Calculated properties

orthorhombic Bi2Se3 (Pnma), electrons by r2SCAN with spin–orbit coupling (remark: The undoped crystal's own electrons and holes change the coefficient by 10 μV/K or more up to 10¹⁹ per cm³ at 900 K, and the second set's often at heavier doping and lower temperature too. Those values hang on the gap, and on giving electrons and holes the same relaxation time. r2SCAN usually makes a gap too narrow. HSE06 gives these bands a gap of 0.99 eV) → highest power factor over relaxation time (300 K) 6.8 ×10¹⁰ W/(m K² s), highest power factor over relaxation time (600 K) 13 ×10¹⁰ W/(m K² s), highest power factor over relaxation time (900 K) 19 ×10¹⁰ W/(m K² s)
Cd2Cl2P (P21/c) by r2SCAN → volume 24.3 Å³ per atom; vs experimental value: volume = 23.90 Å³/atom (diffraction)
CsNbB2O6 (Pmn21) by r2SCAN → largest Pockels coefficient 2.25 pm/V, largest n3r 13.8 pm/V, largest n3r over the permittivity along the field 1.31 pm/V
alpha-moly disilicide (I4/mmm) by r2SCAN with spin–orbit coupling (remark: The undoped crystal's own electrons and holes change the coefficient by 10 μV/K or more up to 10²¹ per cm³ at 300 K, up to 10²¹ at 600 K and up to 10²¹ at 900 K, and the second set's often at heavier doping and lower temperature too. Those values hang on the overlap, and on giving electrons and holes the same relaxation time. HSE06 gives these bands no gap) → undoped Seebeck coefficient with scattering by density of states (300 K) 3 μV/K, undoped Seebeck coefficient with scattering by density of states (600 K) 5 μV/K, undoped Seebeck coefficient with scattering by density of states (900 K) 4 μV/K